First-principles data

1. Li2Ag3In3 [Cm]: PBE+D3(BJ) mean atomic volume 18.3 A^3/atom
2. BaCoPdAs2 [I-4m2]: DFT (PBEsol) (remark: not the ground state) DOS within ~0.2 eV of EF 0.810 states/eV per atom, spin polarisation of the electronic states near the Fermi level -7.50 %
3. BaSr3Si4N8 [Cm], -1.5% biaxial strain in the (001) plane: DFT (PBEsol) cell length a 10.93 Å, lattice parameter b 5.445 Å, c lattice constant 7.379 Å, density ρ 4.723 g/cm3, mean NN distance 1.950 Å, distance from strontium to the closest atom in its first coordination shell 2.603 Å
4. In3P2As [P3m1], -0.75% biaxial strain in the (0001) plane: GFN1-xTB (tight binding) lowest zone-center optical phonon frequency (negative if imaginary) 28.64 1/cm
5. HfW2TiO8 [Cmmm], +1% uniaxial strain along [001], other dimensions held: r2SCAN+rVV10 DOS within ~0.4 eV of EF 0.382 states/eV per atom
6. WMoTe4 [P21/m]: optB88-vdW (remark: doubtful: it includes the strain energy of another functional's geometry) formation energy per atom -0.10 eV per atom
7. InGa3O6 [R32]: r2SCAN meta-GGA configurational energy (R3 ordering taken as zero) 1.105 meV/atom
8. HfSiO4 [F-43m]: DFT (PBE) cell length a 8.293 Å, density ρ 3.151 g/cm3, mean NN distance 1.693 Å; vs experimental value: HfSiO4 (zircon type (hafnon), I41/amd): density = 6.97 g/cm³ (synthetic)
9. CdPbSi [P63/mmc]: PET-MAD-S 1.6 (machine-learned potential) (remark: without LO-TO splitting) highest optical phonon frequency at Γ 170 1/cm
10. LiHS [Pcca]: r2SCAN meta-GGA formation energy per atom -0.89 eV per atom; vs experimental value: LiHS (phase not stated): formation enthalpy = -60.1 kcal/mol (298 K)
11. ScNbGe2Te2 [P4mm]: r2SCAN meta-GGA calculated electronic band gap 0.00 eV
12. MgSc2O4 [I4/mmm]: rSCAN hole eff. mass (directional harmonic avg.) 1.082 m₀
13. EuGaO3 [C2/m]: r2SCAN meta-GGA highest spin magnetic moment among all atomic sites 5.954 μB
14. Na4MgAg [I422]: PET-OMAD-S (machine-learned potential) elastic stiffness c44 6.52 GPa
15. Li6PAs [P4/mmm]: PET-OMAD-S (machine-learned potential) lowest zone-center optical phonon frequency (negative if imaginary) 75.38 1/cm
16. AgCuBr2 [P3m1], +1% biaxial strain in the (0001) plane: optB88-vdW electron effective mass 0.18 m₀
17. MoSeS, nanosheet: r2SCAN+rVV10 (remark: doubtful) ionisation energy 5.51 eV
18. CsGeI2Br [Pmmm], -0.8% biaxial strain in the (001) plane: r2SCAN+rVV10 calculated electronic band gap 1.61 eV
19. TaNiSi2 [I4/mmm]: SCAN mean atomic volume 13.2 A^3/atom
20. BaPbH6 [R-3m]: WC mean atomic volume 13.1 A^3/atom
21. Sn6SeTe5 [P2/m]: r2SCAN meta-GGA density ρ 6.288 g/cm3, mean NN distance 3.125 Å, cell length a 7.727 Å, lattice parameter b 4.467 Å, c lattice constant 10.93 Å, β (conventional cell) 90.01 deg
22. MnCoNi2 [Pmmm], +1% uniaxial strain along [001]: AM05 net spin moment 0.00 μB per atom
23. In6Se7 [P21/m]: DFT (PBEsol) mean atomic volume 25.3 A^3/atom; vs experimental value: In6Se7 (P21): volume = 25.55 Å³/atom (diffraction)
24. HfSiCSn [Pmm2], on the lattice of PbSiCSn: rev-vdW-DF2 calculated electronic band gap 0.00 eV
25. HfWZn6 [P4/mmm]: PET-OMat-S (machine-learned potential) elastic stiffness c44 82.82 GPa
26. Ga3Al2InN6 [P31m]: DFT (PBEsol) (remark: without LO-TO splitting) highest optical phonon frequency at Γ 732 1/cm
27. Ni2ZnSi [Fm-3m]: DFT (PBEsol) density ρ 7.894 g/cm3, mean NN distance 2.433 Å, cell length a 5.619 Å, average nearest-neighbor distance at the 8-coordinate Si site 2.433 Å
28. Cu2InGaO4 [P-3m1], +0.5% uniaxial strain along [0001]: DFT (PBEsol) mean atomic volume 12.3 A^3/atom
29. Bi2RuVO6 [P4/mmm], at 4 GPa: DFT (PBEsol) DOS within ~0.2 eV of EF 0.616 states/eV per atom, spin polarisation of the electronic states near the Fermi level 54.06 %, highest spin magnetic moment among all atomic sites 0.975 μB
30. cubic La2O3 [Ia-3], +2.4% biaxial strain in the (111) plane: DFT (PBEsol) mean atomic volume 18.4 A^3/atom; vs experimental value: unstrained La2O3 (Ia-3): volume = 18.62 Å³/atom (diffraction)
31. CuAu-I ordered InGaAs2: DFT (PBE) density ρ 5.212 g/cm3, mean NN distance 2.555 Å, cell length a 4.215 Å, c lattice constant 5.997 Å, average nearest-neighbor distance at the 4-coordinate As site 2.588 Å
32. HfTiI8 [C2]: PBE+D3(BJ) average nearest-neighbor distance at the 6-coordinate Hf site 2.843 Å